Simulation summary

Compound & Space group & System & Method & Remark & Atomic volume [Å³ per atom] & observed \\
\hline
BiS$_2$ & C2/m & - & r2SCAN+D3(BJ) & - & 27 & - \\
SrYAuSe$_3$ & Cmcm & - & r²SCAN & - & 26 & - \\
Mn2RhSe4 & C2/m & spins parallel & N12 & doubtful: it relaxed to a cell whose proportions differ from the given one's by over 8% & 16 & - \\
Cr$_2$C & I4/mcm & - & WC & - & 9 & - \\
Ni2Si & Pnma & +1% uniaxial strain along [010] & r2SCAN+rVV10 & - & 11 & unstrained Ni2Si (Pnma): volume = 10.92 Å³/atom (diffraction) \\
YNi2Cd & P63/mmc & - & GGA-PBEsol & - & 17 & - \\
half-Heusler TiPtGe & - & +1.5% strain applied along the [110] axis & rSCAN & - & 18 & - \\
Cu2HgSnSe4 & I-4 & - & PET-MAD-S 1.6 (machine-learned potential) & - & 25 & Cu2HgSnSe4 (I-42m): volume = 24.25 Å³/atom (diffraction) \\
Ti$_3$RhCo$_4$Ir$_4$ & P2/m & - & r²SCAN & - & 13 & - \\
TaMoN & P4/nmm & - & GGA-PBEsol & - & 12 & volume = 12.34 Å³/atom (diffraction) \\
YIn$_2$AlP$_4$ & I4/mmm & - & r²SCAN & - & 20 & - \\
Zr$_5$Co & Cmmm & - & r²SCAN & - & 21 & - \\
Se & C222$_1$ & -0.5% strain applied along the [100] axis & rev-vdW-DF2 & - & 28 & unstrained Se (P21/c): volume = 29.25 Å³/atom (150 K, diffraction) \\
CoNb$_6$ & I4/mmm & -0.75% strain applied along the [001] axis & r²SCAN & - & 17 & - \\
BaAu$_2$Al$_2$ & P4/nmm & under 0.5 GPa pressure & r²SCAN & - & 23 & - \\
wurtzstannite Cu2ZnGeS4 & - & -1.6% uniaxial strain along [010] & GGA-PBEsol & - & 18 & - \\
Zn$_3$HgSe$_4$ & Cm & - & PET-OMat-S (machine-learned potential) & - & 25 & - \\
NaTiSe$_4$ & P2$_1$/c & +2% isotropic strain within the (010) plane & r2SCAN+D3(BJ) & - & 24 & unstrained NaTiSe4 (P21/c): volume = 23.86 Å³/atom (diffraction) \\
Zn2Cd2SSe2Te & Amm2 & - & GGA-PBEsol & - & 26 & - \\
Pt3Au8 & C2/m & - & r²SCAN & - & 17 & - \\
TiNbCo$_2$Cu & P4$_2$/mnm & - & r²SCAN & - & 13 & - \\
ZrNbNi2Si4 & P4mm & - & vdW-DF3-opt2 & - & 14 & - \\
Zr$_2$Sn$_2$PtSe$_{10}$ & P3m1 & - & r2SCAN+rVV10 & - & 25 & - \\
MnFe$_3$ & Pmma & +4.5% strain applied along the [100] axis & GGA-PBEsol & - & 11 & - \\
CuNiCo$_2$O$_4$ & P2/m & - & SevenNet-l3i5 (machine-learned potential) & - & 11 & - \\
BiScO$_3$ & Pcca & - & HSE & - & 15 & BiScO3 (C2): volume = 13.73 Å³/atom (diffraction) \\
Mg6Zn3HgS2Te8 & Cm & - & r²SCAN & - & 30 & - \\
Cs$_3$TaS$_4$ & I-42m & - & MACE-MPA-0 (machine-learned potential) & - & 44 & Cs3TaS4 (Pnma): volume = 35.46 Å³/atom (153 K, diffraction) \\
LaCe2Fe3Ge9 & Fmm2 & +0.5% biaxial strain in the (001) plane & GGA-PBEsol & - & 18 & - \\
HfCo$_6$Ge$_6$ & P6/mmm & - & r²SCAN & - & 13 & - \\
W$_2$MoSe$_3$STe$_2$ & P1 & Cm ordering, 17% unlike pairs & PET-OMat-S+D3(BJ) (machine-learned potential) & - & 21 & - \\
PbSnMg$_2$Se$_4$ & R3m & - & PET-OMat-S (machine-learned potential) & - & 25 & - \\